Computed values

When tetragonal intermetallic CaTiIrAl (space group P4_222) is calculated with DFT-r2SCAN, the volume is 17.1 A^3/atom. We ran DFT-PBEsol on Ni3AlSi2 (space group P4/mmm) (at 2.5 GPa) and found that its volume is 11.0 A^3/atom. When orthorhombic cesium magnesium lead arsenide (CsMg2Pb2As3) (space group Pmmm) is calculated with DFT-r2SCAN, the volume is 31.6 A^3/atom. When tetragonal intermetallic WAlCu (space group I4mm) is calculated with DFT-r2SCAN, the volume is 14.0 A^3/atom. When tetragonal francium copper fluoride (Fr2CuF5) (space group P4/mmm) is calculated with mBEEF, the volume is 23.4 A^3/atom. When orthorhombic Hf5C4P (space group Immm) is calculated with r2SCAN+D3(BJ)-ATM, the volume is 13.5 A^3/atom. We ran SevenNet-l3i5 (machine-learned potential) on orthorhombic intermetallic SrMg2Hg6 (space group Immm) and found that its volume is 26.0 A^3/atom. We ran DFT-r2SCAN on Ir2CoRuSi2 (space group P3m1) and found that its volume is 12.9 A^3/atom. When trigonal tin monophosphide (space group P-3m1) is calculated with vdW-DF-cx, the volume is 25.1 A^3/atom. We ran DFT-r2SCAN on Y6AsS4 (space group Cmcm) and found that its volume is 22.5 A^3/atom. When YRu3AlSn (space group P63/mmc) (+2.4% biaxial strain in the (0001) plane) is calculated with MACE-MPA-0 (machine-learned potential), the volume is 18.6 A^3/atom. We ran DFT-HSE06 on wurtzite-stannite copper zinc silicon sulfide (uniaxial strain ε = +0.75% along [001]) and found that its volume is 18.3 A^3/atom. In the lab, unstrained Cu2ZnSiS4 (Pmn21) shows a volume of 18.26 Å³/atom (296 K, diffraction). We ran DFT-HSE06 on tetragonal Ag6SbNbS8 (space group P-4m2) and found that its volume is 31.2 A^3/atom. We ran DFT-r2SCAN on tetragonal TcNa2FCl5 (space group I4mm) and found that its volume is 22.2 A^3/atom. When orthorhombic intermetallic LiNi2 (space group Imma) is calculated with r2SCAN+rVV10, the volume is 10.5 A^3/atom. When vacancy-ordered double perovskite Cs2PtCl6 (space group Fm-3m) (+1.6% uniaxial strain along [110]) is calculated with WC, the volume is 29.1 A^3/atom. When unstrained Cs2PtCl6 (Fm-3m) is measured, the volume is 29.35 Å³/atom (diffraction). When triclinic C12H12I4CuN2 (space group P-1) is calculated with rVV10, the volume is 13.7 A^3/atom. When orthorhombic ordered Mg0.5Zn0.5Se (space group Pmm2) is calculated with DFT-PBEsol (remark: doubtful: it relaxed to a cell whose proportions differ from the given one's by over 8%), the volume is 24.2 A^3/atom. We ran DFT-HSE06 on cubic intermetallic ZrCu4Mg (space group F-43m) and found that its volume is 14.7 A^3/atom. When C2H6Cl5SeTa (space group Cmc21) (-2% biaxial strain in the (001) plane) is calculated with rVV10, the volume is 16.6 A^3/atom. When rhombohedral barium metasilicate (space group R-3m) ((0001) in-plane biaxial strain of -1.5%) is calculated with DFT-PBEsol, the volume is 11.4 A^3/atom. When tetragonal silver indium telluride (space group I-42d) ((100) in-plane biaxial strain of +0.5%) is calculated with DFT-r2SCAN, the volume is 34.2 A^3/atom. In experiments on unstrained AgInTe2 (I-42d), the volume is 33.02 Å³/atom (diffraction). We ran DFT (LDA) on tetragonal intermetallic Co3Pd5 (space group P4/mmm) ((001) in-plane biaxial strain of -1.5%) and found that its volume is 12.6 A^3/atom. When monoclinic C6H4BrNO3 (space group P2_1/c) (at a pressure of 3 GPa) is calculated with HSE06+D3, the volume is 10.4 A^3/atom. Measurements on C6H4BrNO3 (P21/c) at ambient pressure find a volume of 12.58 Å³/atom (293 K, diffraction). We ran DFT-PBEsol on Ti2Nb7 (space group C2/m) (at 2 GPa) and found that its volume is 17.1 A^3/atom. We ran BEEF-vdW on Ti2Ni4ZnAl (space group P-3m1) and found that its volume is 13.5 A^3/atom. When tetragonal lead ruthenium tantalum oxide (Pb2RuTaO6) (space group P4/mmm) (at a pressure of 10 GPa) is calculated with TM, the volume is 12.4 A^3/atom. When cubic molybdenum manganese gallium selenide (Mo4MnGaSe8) (space group F-43m) is calculated with DFT-PBEsol, the volume is 20.3 A^3/atom. We ran DFT-PBEsol on orthorhombic intermetallic LaCoRhPt3 (space group Imma) (remark: not the ground state) and found that its volume is 17.1 A^3/atom. We ran r2SCAN+D3(BJ) on rhombohedral silver gallium selenide (space group R-3m) and found that its volume is 23.4 A^3/atom. Experiment gives AgGaSe2 (I-42d) a volume of 24.42 Å³/atom (diffraction). When orthorhombic Ga2InNAs2 (space group Imm2) is calculated with MACE-MPA-0 (machine-learned potential), the volume is 20.6 A^3/atom. We ran DFT-PBEsol on triclinic InHg2AgSe2S2 (space group P1) and found that its volume is 26.3 A^3/atom.